SevenNet-l3i5 (machine-learned potential) gives FeCo3Pd4Ni6 in Pm, no. 6 an average volume per atom of 12.6 Å3/atom.

PBEsol gives Zn2InSb2 in P-3m1, no. 164 an average volume per atom of 24.3 Å3/atom.

BEEF-vdW predicts that AcMnTeO6 in P312, no. 149 (remark: doubtful) has an average volume per atom of 14.4 Å3/atom.

PBEsol gives TiPt2CoGe2 in P-6m2, no. 187 an average volume per atom of 14.2 Å3/atom.

EAM (force field) gives Ti2CuAl in Pmmm, no. 47 (biaxial ε_∥ = +1.5%, (001) plane) (remark: doubtful: it relaxed to a cell whose proportions differ from the given one's by over 8%) an average volume per atom of 16.3 Å3/atom.

PBEsol predicts that BiAlPAs in Cm, no. 8 has an average volume per atom of 26.8 Å3/atom.

MACE-MPA-0 (machine-learned potential) gives La2NiAlO6 in R-3, no. 148 an average volume per atom of 11.6 Å3/atom.

PBEsol predicts that K2Hf2O5 in C2/m, no. 12 has an average volume per atom of 18.0 Å3/atom.

r2SCAN gives Cs2TaSBr5 in I4mm, no. 107 an average volume per atom of 35.2 Å3/atom.

PBEsol predicts that monoclinic disilver carbonate ([100] axis strained uniaxially by -0.75%) has an average volume per atom of 12.3 Å3/atom. Experimentally, unstrained Ag2CO3 (P21/m) has a volume of 12.57 Å³/atom (diffraction).

GFN1-xTB (tight binding) predicts that Ru7Pt in Fmm2, no. 42 ([010] axis strained uniaxially by -1%) has an average volume per atom of 14.4 Å3/atom.

PET-OMat-S (machine-learned potential) gives Ru6Cu2IrCo6 in Cm, no. 8 (remark: not the ground state) an average volume per atom of 12.6 Å3/atom.

MACE-MPA-0 (machine-learned potential) gives TaNbInC in P-3m1, no. 164 an average volume per atom of 16.1 Å3/atom.

SevenNet-l3i5 (machine-learned potential) predicts that Sc4P2SbAsO16 in Immm, no. 71 ([010] axis strained uniaxially by -1.2%) has an average volume per atom of 10.5 Å3/atom.

rigid-ion Morse (force field) predicts that germanium(IV) oxide in Pbca, no. 61 has an average volume per atom of 9.7 Å3/atom. In experiments on GeO2 (P42/mnm), the volume is 9.20 Å³/atom (diffraction).

r2SCAN predicts that ordered GaP0.875Sb0.125 in I-42m, no. 121 (biaxial ε_∥ = +1.6%, (001) plane) has an average volume per atom of 21.5 Å3/atom.